DFT results

We ran r2SCAN on YPt6B2 [P6/mmm] (on the lattice of CaPt6B2) and found that its electronic density of states near the Fermi level (within about 0.2 eV) is 0.270 states/eV per atom.
When rock-salt SnTe [Fm-3m] (+3% uniaxial strain along [110]) is calculated with HSE06, the cell volume per atom is 32.4 Å3/atom. In experiments on unstrained SnTe (Fm-3m), the volume is 31.11 Å³/atom (diffraction).
We ran BEEF-vdW on Co₄S₃OCl₄ [P3m1] (remark: doubtful) and found that its m_e* is 2.74 m₀.
We ran LDA on MoNi6In [P4/mmm] and found that its cell volume per atom is 11.6 Å3/atom.
When Al4P3As [Amm2] (-1.5% biaxial strain in the (010) plane) is calculated with GFN1-xTB (tight binding), the cell volume per atom is 21.0 Å3/atom.
We ran BEEF-vdW on Zn₂PtY₃ [P4/mmm] and found that its E_f is -0.67 eV/atom.
When BiCaBa₃Te₂Br [Immm] is calculated with HSE06, the average distance from Ca to its 6 nearest neighbors is 3.387 Å.
When Zn₇Se₅Te₂ [R3m] is calculated with PBEsol, the θ_D from elastic constants is 256.4 K.